{"compound": "hexagonal N4Si2Ta", "space_group": "No. 194", "method": "r²SCAN", "volume [Å³ per atom]": 11}
{"compound": "Cu12Hg5BeIn12S30", "space_group": "P1", "method": "r²SCANh", "volume [Å³ per atom]": 22}
{"compound": "InLiO4Si olivine", "method": "HSE06", "volume [Å³ per atom]": 11, "expt.": "volume 11.02 Å³/atom (293 K, diffraction)"}
{"compound": "Na2CdSiSe4", "space_group": "I-4", "method": "HSE06+D3", "volume [Å³ per atom]": 26}
{"compound": "triclinic Al7Cu16Ga8LaTe32", "space_group": "No. 1", "system": "NSP calculation", "method": "HSEsol", "volume [Å³ per atom]": 27}
{"compound": "orthorhombic BaN8OSi6", "space_group": "No. 44", "method": "r²SCAN", "volume [Å³ per atom]": 12}
{"compound": "Ba3ZnO4", "space_group": "Pmm2", "method": "r²SCAN", "volume [Å³ per atom]": 19}
{"compound": "rhombohedral O8Tl3W2", "space_group": "No. 166", "method": "r²SCAN", "volume [Å³ per atom]": 18}
{"compound": "tetragonal FeGa3", "space_group": "No. 136", "method": "r²SCAN", "volume [Å³ per atom]": 16, "expt.": "volume 16.12 Å³/atom (diffraction)"}
{"compound": "orthorhombic Au2K2Te4Ti", "space_group": "No. 21", "method": "r²SCAN+rVV10", "volume [Å³ per atom]": 31}
{"compound": "monoclinic O6Sr3W", "space_group": "No. 14", "method": "r²SCAN", "volume [Å³ per atom]": 15}
{"compound": "hexagonal N4Zr3", "space_group": "No. 176", "method": "r²SCAN", "volume [Å³ per atom]": 17, "expt.": "N4Zr3 (I-43d): volume 10.94 Å³/atom (diffraction)"}
{"compound": "monoclinic Hg3SeTe2", "space_group": "No. 5", "method": "r²SCAN+rVV10", "volume [Å³ per atom]": 29}
{"compound": "Ir6ZnAl5", "space_group": "Immm", "method": "r²SCAN", "volume [Å³ per atom]": 13}
{"compound": "hexagonal Hf7N10Nb2Rb", "space_group": "No. 187", "method": "r²SCAN", "volume [Å³ per atom]": 12}
{"compound": "tetragonal AsLaZr", "space_group": "No. 129", "method": "r²SCAN", "volume [Å³ per atom]": 25}
{"compound": "orthorhombic BCPSi", "space_group": "No. 31", "method": "r²SCAN+rVV10", "volume [Å³ per atom]": 11}
{"compound": "monoclinic Lu2O6W", "space_group": "No. 13", "system": "NSP calculation", "method": "HSE06", "volume [Å³ per atom]": 12, "expt.": "Lu2O6W (P2/c): volume 11.96 Å³/atom (300 K, diffraction)"}
{"compound": "monoclinic double perovskite HfLa2MgO6", "method": "r²SCAN", "volume [Å³ per atom]": 13}
{"compound": "monoclinic CuNb2O6", "space_group": "No. 15", "method": "HSE06", "volume [Å³ per atom]": 12, "expt.": "CuNb2O6 (Pbcn): volume 11.26 Å³/atom (diffraction)"}
{"compound": "monoclinic BaO8Rb4SrTh2", "space_group": "No. 12", "method": "r²SCAN", "volume [Å³ per atom]": 20}
{"compound": "trigonal B4Cd2Sc2Zr", "space_group": "No. 164", "method": "r²SCAN", "volume [Å³ per atom]": 14}
{"compound": "tetragonal Pt26Sc5Te10", "space_group": "No. 82", "method": "r²SCAN", "volume [Å³ per atom]": 21}
{"compound": "orthorhombic Al2O6W", "space_group": "No. 60", "method": "r²SCAN+U", "volume [Å³ per atom]": 10}